When cubic SrLaAgGe in F-43m is calculated with HSE06, the V/N is 27.9 Å³ per atom. When monoclinic TlNbO4 in P2/c is calculated with AM05, the calculated VBM–CBM gap is 2.09 eV. We ran MS1 on Ca4TeSF4 in C2/m and found that its average electron effective mass is 0.64 m_0. When trigonal Nb2TiSiC4 in P3m1 (+2.4% [11-20] uniaxial strain) is calculated with PBEsol, the calculated VBM–CBM gap is 0.00 eV. When trigonal CsSrTlI6 in P312 is calculated with r²SCAN, the average electron effective mass is 0.88 m_0. When rhombohedral Ag3ScCl6 in R-3 is calculated with r²SCAN (remark: doubtful), the average electron effective mass is 1.98 m_0. When rhombohedral Ti2CoAl3 in R-3m (P = 8 GPa) is calculated with HSE06, the density of states within about 0.2 eV of the Fermi energy is 0.502 states/eV per atom. When hexagonal SrPdGa in P-6m2 is calculated with SevenNet-l3i5 (machine-learned potential), the modulus of rigidity (Hill average) is 12.53 GPa, the aggregate Young's modulus Y (VRH) is 34.90 GPa, the second-order elastic constant C11 is 88.03 GPa, the second-order elastic constant C12 is 70.67 GPa, the second-order elastic constant C13 is 41.32 GPa and the second-order elastic constant C33 is 50.67 GPa. We ran HSE06 on trigonal Hf3PtS3Se5 in P3m1 and found that its calculated VBM–CBM gap is 0.74 eV. When kotulskite (PdTe) in P63/mmc (+1% biaxial strain in the (0001) plane, other dimensions held) is calculated with PBEsol, the calculated VBM–CBM gap is 0.00 eV. When unstrained PdTe (P63/mmc) is measured, the band gap is 0 eV (a metal, no gap). When Fe4Al3Ge in P4/mmm is calculated with HSE06 (remark: doubtful: it relaxed to a cell whose proportions differ from the given one's by over 8%), the formation energy per atom is 0.09 eV per atom. When cubic Ru3Ga in Fm-3m is calculated with HSE06, the magnetic moment per atom is 0.73 μB per atom. We ran HSE06 on tetragonal CuIn2PSe2 in I-4m2 and found that its V/N is 25.2 Å³ per atom. We ran r²SCAN on monoclinic KNa2Sc3Se6 in Cm and found that its wavenumber of the lowest-lying optical phonon at the Brillouin zone centre (negative if imaginary) is 99.59 cm⁻¹, its average high-frequency dielectric constant is 6.067 and its zero-frequency electronic refractive index (directional average) is 2.463. When orthorhombic ordered GeZr0.5Ti0.5O4 in Imm2 is calculated with PBEsol, the V/N is 10.5 Å³ per atom. When Ga4AlP4As in Imm2 (-1.6% biaxial strain in the (010) plane) is calculated with PBEsol (remark: doubtful), the low-frequency dielectric constant is 12.4.